Calculated properties

[r2SCAN+rVV10] TaSiC2 (P3m1): calculated bandgap = 0.0 eV
[SevenNet-0 (machine-learned potential)] Cu3GaN (Pm-3m, cubic): cell volume per atom = 12 Å³/atom
[HSE06@PBE] BrGe2N, two-dimensional (2D) nanosheet: E_vac − E_CBM = 3.9 eV
[WC] Hg2MoO4 (I4/mmm): density of states within about 0.2 eV of the Fermi energy = 0.397 states/eV per atom
[DFT-PBEsol] Sc2GaAlO6 (R3), -1.5% biaxial strain in the (0001) plane: cell volume per atom = 10 Å³/atom
[rev-vdW-DF2] CdO2Sn (P4/nmm, tetragonal), at 2 GPa: ΔV/V0 = -4.930 %
[PET-OMAD-S (machine-learned potential)] Al7As5P2 (R3m, rhombohedral): frequency of the lowest Γ-point optical mode (negative values denote imaginary frequencies) = 39.62 cm⁻¹
[DFT-PBE] HfSiSm (I4/mmm, tetragonal), at 2 GPa: cell volume per atom = 23 Å³/atom
[PET-OMat-S (machine-learned potential)] PdNiGeSi (Pmn21), +0.5% biaxial strain in the (100) plane: cell volume per atom = 14 Å³/atom
[PET-OMat-S (machine-learned potential)] Co2Cu (C2/m, monoclinic): frequency of the lowest Γ-point optical mode (negative values denote imaginary frequencies) = 119.5 cm⁻¹
[PBE+U] Co2MgO10Zn7 (P3m1, trigonal): magnetization M = 0.3 μB per atom
[r2SCAN+D3(BJ)] As2AlB3N6 (P3m1), at 2 GPa: cell volume per atom = 10 Å³/atom
[DFT-PBE] Ni3Pd (Fm-3m, cubic): cell volume per atom = 12 Å³/atom
[DFT-PBE] O2Si (Pccn, orthorhombic): electron effective mass = 0.52 m0; vs experiment: O2Si (amorphous): electron mass = 0.5 m_e (film, tunnelling effective mass, thermally grown thin oxide, Fowler-Nordheim tunnelling)
[CHGNet 0.3.0+D3(BJ) (machine-learned potential)] Al2GaN3 (Immm, orthorhombic), -0.8% uniaxial strain along [100]: cell volume per atom = 9 Å³/atom
[PBE0] calcite-type CO3Sr: calculated min. direct gap = 7.551 eV
[PET-OMAD-S (machine-learned potential)] CsCl-type AuCs (Pm-3m, cubic), -1% uniaxial strain along [110]: cell volume per atom = 36 Å³/atom; vs experiment: unstrained AuCs (Pm-3m): volume = 38.71 Å³/atom (diffraction)
[MACE-MPA-0 (machine-learned potential)] CuMgO2 (I4_1/amd, tetragonal): E − E(P21/m) = 0.96 meV atom⁻¹
[MACE-MPA-0 (machine-learned potential)] CoMnY (Imma, orthorhombic), +2% biaxial strain in the (001) plane: strain energy Es = 3.220 meV atom⁻¹, average in-plane normal stress (+ tensile, − compressive) = 1.580 GPa
[SevenNet-0 (machine-learned potential)] cubic HfO3Pb (Pm-3m, cubic), started as Pmmm: cell volume per atom = 14 Å³/atom; vs experiment: HfO3Pb (Pbam): volume = 14.10 Å³/atom (100 K, diffraction)
[rigid-ion Morse (force field)] Ba2TiSnO6 (Amm2), -2% uniaxial strain along [001] (remark: doubtful): strain energy Es = 4.143 meV atom⁻¹, axial stress under uniaxial loading (tensile positive) = -4.999 GPa
[PET-OMAD-S (machine-learned potential)] In2AlP2As (P3m1) (remark: without LO-TO splitting): highest-frequency Γ mode without LO–TO splitting = 414 cm⁻¹
[DFT-PBEsol] SnTe6TiZr, two-dimensional (2D) nanosheet: work function = 5.1 eV
[r2SCAN+rVV10] CdMgSSe (Pmm2): calculated min. direct gap = 2.139 eV
[DFT (LDA)] ordered MoS1.5Se0.5 (P3m1, trigonal), -1.5% biaxial strain in the (0001) plane: electron effective mass = 0.50 m0
[PBE+U] Eu2Cu3P4 (Ibam): maximum atom-resolved spin moment = 6.710 μ_B
[DFT-PBE] BiS3Sb, two-dimensional (2D) nanosheet (remark: doubtful): E_vac − E_CBM = 5.3 eV
[PBE+U] FeMnO6Sb2 (C2/c, monoclinic): cell parameter a = 9.816 Å, lattice constant b = 5.669 Å, unit-cell parameter c = 10.04 Å, β angle of the conventional unit cell = 111.7 °
[DFT (LDA)] Be3Cd3S5Se (P3m1, trigonal): calculated bandgap = 1.5 eV
[vdW-DF-cx] cubic Cl3CsSn (Pm-3m, cubic): cell volume per atom = 35 Å³/atom; vs experiment: volume = 33.35 Å³/atom (diffraction)
[SevenNet-0 (machine-learned potential)] Hf2O6PbSn (Amm2, orthorhombic), -1% biaxial strain in the (010) plane: strain energy Es = 2.077 meV atom⁻¹, average in-plane normal stress (+ tensile, − compressive) = -2.315 GPa
[DFT-PBE] Hf3PtS8 (R-3m, rhombohedral): electron effective mass = 0.42 m0